r2SCAN run on FI3K2V [Immm, orthorhombic] (remark: without LO-TO splitting) finished: maximum zone-center phonon frequency (no LO-TO splitting) = 333 cm^-1
AM05+SOC run on half-Heusler GeIrNb, -3% uniaxial strain along [111] finished: calculated minimum direct band gap = 0.962 eV
HSE06 run on N6Ti5Zr [P-3m1, trigonal] (remark: doubtful: it includes the strain energy of another functional's geometry) finished: enthalpy of formation = -1.81 eV/atom
r²SCAN+rVV10 run on palladium silicide [Fm-3m, cubic] finished: lowest Γ-point phonon frequency excluding acoustic modes (imaginary reported as negative) = 184.5 cm^-1
r2SCAN run on AgAuGeMgS4 [I-4, tetragonal] finished: conduction-band effective mass = 0.19 m0
LDA run on magnesia [Fm-3m, cubic], +4.5% shear strain between [001] and [110] finished: lowest Γ-point phonon frequency excluding acoustic modes (imaginary reported as negative) = 410.9 cm^-1, one-third of the trace of the high-frequency dielectric tensor = 3.102, directionally averaged long-wavelength refractive index = 1.761; vs lab value: unstrained MgO (Fm-3m): refractive index 1.736 (visible spectrum); unstrained MgO (rocksalt, Fm-3m): electronic permittivity 2.95 (single crystal, 295 K, infrared reflectance)
HSE06 run on CTaTi [Cm, monoclinic] finished: mean density of states in a window of roughly ±0.2 eV centred on EF = 0.370 states/eV per atom
PBEsol run on calcium peroxide [Cmcm, orthorhombic] finished: enthalpy of formation = -2.00 eV/atom; vs lab value: CaO2 (C11, I4/mmm): formation enthalpy -652.7 kJ/mol (298.15 K)
r2SCAN run on Hg5Se4Te [R3m], +1.2% uniaxial strain along [0001] (remark: without LO-TO splitting) finished: maximum zone-center phonon frequency (no LO-TO splitting) = 171 cm^-1
r²SCAN+D3(BJ)-ATM run on YAlGe [P-6m2] finished: volume = 20.4 Å^3/atom; vs lab value: YAlGe (Cmcm): volume 20.31 Å³/atom (diffraction)
r2SCAN run on α-zinc pyrovanadate [C2/c, monoclinic], -1% uniaxial strain along [001] (remark: without LO-TO splitting) finished: maximum zone-center phonon frequency (no LO-TO splitting) = 980 cm^-1
N12 run on Cu2SnSr [R-3m, rhombohedral] finished: mean density of states in a window of roughly ±0.2 eV centred on EF = 0.286 states/eV per atom, ⟨vF⟩ = 7.548 10⁵ m/s
PBEsol run on BaFMgP [P4/nmm, tetragonal] finished: incompressibility = 52 GPa
PBEsol run on C3OV4 [Cmmm, orthorhombic] finished: incompressibility = 300 GPa
LDA run on Nb4SiGe3Se4 [I-42m] (remark: doubtful: it includes the strain energy of another functional's geometry) finished: enthalpy of formation = -0.59 eV/atom
vdW-DF2 run on AlGaGe2Nb8 [P422, tetragonal] finished: mean density of states in a window of roughly ±0.4 eV centred on EF = 0.793 states/eV per atom